Simulation summary

When a substitutional Mg impurity at the Sc site (MgSc) (site 2 of 3) in ordered YSc1.5Al0.5N3 (space group C2) (1 out of 12) is calculated with MS0 (remark: doubtful: it includes the strain energy of another functional's geometry), the substitution energy E_sub is 3.33 eV. We ran r²SCAN+D3(BJ)-ATM on a substitutional Cs impurity at the Ba site (CsBa) (14-fold site) in Bi3Ba5 (space group P63/mcm) (1 out of 20) and found that its near-Fermi-level density of states (DOS, window half-width ≈ 0.4 eV) is 0.365 states/eV per atom. We ran HSE on Li4V4Os4SnPb3 (space group P-43m) and found that its heat of formation is -0.06 eV atom⁻¹. When the (001) surface plane of Bi2SO6 (space group C2/c) (11.7 Å slab) is calculated with r²SCAN, the IP is 6.00 eV. When a substitutional Ge impurity at the As site (GeAs) (site 1 of 2) in RuAsSe (space group P21) (1 out of 12) is calculated with HSE (remark: doubtful: it includes the strain energy of another functional's geometry), the substitution energy E_sub is 1.25 eV. In experiments on ZnNaKO2 (P21/c), the volume is 15.13 Å³/atom (diffraction). We ran r²SCAN on ZnNaKO2 (space group C2/c) and found that its volume is 14.9 Å³/atom. We ran r²SCAN on a substitutional P impurity at the Te site (PTe) in GaAgSeTe (space group I212121) (1 out of 8) and found that its substitution energy E_sub is 1.05 eV. We ran DFT-LDA on InPd4PtGe (space group P4/mmm) and found that its theoretical E_gap is 0.00 eV. When a neutral Au vacancy (6-fold site) in La3Au8In3 (space group C2/m) (28-atom cell) is calculated with r²SCAN, the near-Fermi-level density of states (DOS, window half-width ≈ 0.4 eV) is 0.528 states/eV per atom. We ran HSE12s on the (11-20) surface plane of GaCdSbTe (space group R3m) (6.6 Å slab) and found that its electron affinity (EA) is 4.24 eV. We ran r²SCAN on the (010) surface plane of NbTi2B4 (space group Immm) (8.1 Å slab) and found that its near-Fermi-level density of states (DOS, window half-width ≈ 0.2 eV) is 0.471 states/eV per atom. When ordered Ba0.5Sr0.5O2 (space group Pmmm) is calculated with GGA-PBEsol (remark: doubtful: two programs disagree under PBEsol), the formation energy referenced to the Immm phases of SrO2 and BaO2 is 29.51 meV per atom. We ran PET-MAD-S 1.6 (machine-learned potential) on NbMo2WIr8Al4 (space group I4/mmm) and found that its volume is 14.3 Å³/atom. We ran HSE on a substitutional Li impurity at the Ni site (LiNi) in AlAuNiZr (space group P-6m2) (1 out of 8) and found that its near-Fermi-level density of states (DOS, window half-width ≈ 0.4 eV) is 0.334 states/eV per atom. When the (001) surface plane of Cu5Co2 (space group C2/m) (7.6 Å slab) is calculated with HSE12s (remark: doubtful: the cells may be in different spin or electronic states, so their differences needn't come from the stated change), the work function is 4.05 eV. We ran r²SCAN on a slab model of the (100) surface of Mo2WTa3 (roughly 9 angstroms thick, using the ordered phase's crystallographic axes, outermost molybdenum atoms replaced by ruthenium) and found that its work function is 4.63 eV. We ran DFT-LDA on a slab model of the (001) surface of SnTa (slab thickness of about 11 Å) and found that its work function is 4.54 eV. We ran AM05 on P substituting for O in Sn2OF5 (space group C2/m) (1 in 4) (remark: doubtful) and found that its theoretical max. energy gap near E_F is 1.000 eV. When the (11-20) surface plane of ZnZr2N (space group R-3m) (9.8 Å slab) is calculated with PET-OMat-S (machine-learned potential), the γ_surf is 1.73 J/m2. We ran PET-OMat-S (machine-learned potential) on the (10-10) surface plane of Al3CoLa3Si2 (space group P-62m) (6.1 Å slab) and found that its γ_surf is 0.95 J/m2. When the (11-20) surface plane of Ga2In2N3As (space group P3m1) (8.9 Å slab) is calculated with HSE, the electron affinity (EA) is 4.45 eV. When the (001) surface plane of Ag4TeO5 (space group I4/m) (5.9 Å slab) is calculated with HISS (remark: doubtful: this k-mesh is coarse for a metal), the electron affinity (EA) is 4.46 eV. We ran BEEF-vdW on a slab model of the (10-10) surface of BiAu (~12 Å thick, outermost Bi replaced by Pb) and found that its near-Fermi-level density of states (DOS, window half-width ≈ 0.2 eV) is 0.372 states/eV per atom. We ran HSE on the (10-10) surface plane of TlLi2AsI6 (space group R-3) (8.3 Å slab) and found that its electron affinity (EA) is 4.43 eV. We ran DFT-LDA on a neutral Mn vacancy in CaMg2MnSe4 (space group Fmmm) (32-atom cell) and found that its total magnetic moment per cell is 3 μB and its maximum spin magnetic moment on a single atom is 4.625 μB. When a substitutional Co impurity at the Rh site (CoRh) in RhNbSi (space group Pnma) (1 out of 8) is calculated with GAM, the near-Fermi-level density of states (DOS, window half-width ≈ 0.4 eV) is 0.457 states/eV per atom. When Zr2Hf3N4 (space group C2/m) is calculated with SevenNet-l3i5 (machine-learned potential), the heat of formation is -1.62 eV atom⁻¹. We ran r²SCAN on a slab model of the (110) surface of PdPtFe3Mn (~8 Å thick, indexed on the ordered crystal's axes) and found that its theoretical E_gap is 0.00 eV. We ran HISS+SOC on a slab model of the (110) surface of SnIrHf (~9 Å thick, outermost Ir replaced by Pt) (remark: doubtful: this k-mesh is coarse for a metal) and found that its work function is 4.51 eV. When BiCuBaTe3 (space group P21/m) is calculated with r²SCAN, the CBM effective mass is 0.24 m_e. We ran mBEEF on Pb substituting for Al in a sheet of AlCl3 (1 in 8) and found that its electron affinity (EA) is 7.03 eV. We ran r²SCAN on a substitutional Ir impurity at the In site (IrIn) in rock-salt InAs (1 out of 16) and found that its near-Fermi-level density of states (DOS, window half-width ≈ 0.4 eV) is 0.471 states/eV per atom.